Ce3Tl (Pm-3m): calculated and measured properties

Volume
- lab: 31.46 Å³/atom (diffraction)
- calculated, DFT (r2SCAN): 29.52 Å³/atom
- calculated, DFT-PBE: 28.63 Å³/atom